Simulation summary

1. Ta3W2Mo in No. 123: HSE03 lowest Γ-point phonon frequency excluding acoustic modes (imaginary reported as negative) 60.54 cm⁻¹
2. BaSi in No. 63: HSE06 calculated energy gap 0.00 eV
3. L12 TiAl3 in Pm-3m, -0.5% uniaxial strain along [110]: PBEsol (remark: without LO-TO splitting) top zone-centre optical mode 357 cm⁻¹
4. ZrVSi2O7 in No. 5: CHGNet 0.3.0 (machine-learned potential) Hill shear modulus 41.19 GPa, isotropic Young's modulus in the Voigt–Reuss–Hill (VRH) scheme 111.2 GPa, ν_H 0.350, longitudinal acoustic velocity (polycrystalline average) 6.807 km s⁻¹, v_t (polycrystal) 3.269 km s⁻¹, elastic Debye temperature θ_D 475.9 K
5. Ti5Ru3 in P4/mmm: PBEsol formation energy from the elements -0.59 eV/atom
6. Ga4PAsSb2 in No. 25: mTASK average electron effective mass 0.07 m_e
7. θ-Al2O3 in C2/m: rigid-ion Morse (force field) atomic volume 8.9 A^3/atom [measured: volume = 9.37 Å³/atom (diffraction)]
8. Ba2CaRuO6 in No. 87: SevenNet-l3i5 (machine-learned potential) (remark: not the ground state) Hill shear modulus 38.03 GPa, isotropic Young's modulus in the Voigt–Reuss–Hill (VRH) scheme 102.3 GPa, elastic tensor component C11 173.2 GPa, elastic tensor component C12 80.57 GPa, elastic tensor component C13 74.45 GPa, elastic tensor component C33 184.2 GPa
9. LaAuCdSb2 in P3m1: PET-MAD-S 1.6 (machine-learned potential) lowest Γ-point phonon frequency excluding acoustic modes (imaginary reported as negative) 49.31 cm⁻¹
10. LaZn3Al in No. 107: WC formation energy from the elements -0.37 eV/atom
11. Li3NbO4 in No. 139, ε_biax = -0.75% in the (110) plane: TM strain-induced change in total energy 1.049 meV/atom, average in-plane stress (tensile positive) -1.948 GPa
12. LaMn2AlGaB in No. 99: r2SCAN (remark: doubtful) bulk modulus B 93 GPa
13. orthorhombic tridymite (SiO2) in No. 20: HSE06 lattice constant a 5.028 angstrom, b 8.853 angstrom, c 8.352 angstrom, crystallographic density D_x 2.147 g/cm^3, ⟨d_NN⟩ 1.606 angstrom, min. O–1NN distance 1.602 angstrom [measured: a = 5.034, b = 8.755, c = 8.212 Å (diffraction, on the paper's own axes), density = 2.26 g/cm³ (α-tridymite)]
14. HfNb2CN2 in I4mm: HSE12s+SOC calculated energy gap 0.00 eV
15. AgIn3P2Se2 in P-4m2: PBEsol formation energy from the elements -0.28 eV/atom
16. Mg3ZnSi2O8 in Cm: HSE06 calculated energy gap 5.68 eV